Computed values

formula & symmetry & case & method & mean atomic volume [Å^3/atom] & expt. \\
\hline
B4P2AsSb & Cm & - & GFN1-xTB (tight binding) & 13.3 & - \\
AgZr$_2$ & No. 139 & at 3 GPa & PBEsol & 20.0 & AgZr2 (I4/mmm) at ambient pressure: volume = 21.08 Å³/atom (diffraction) \\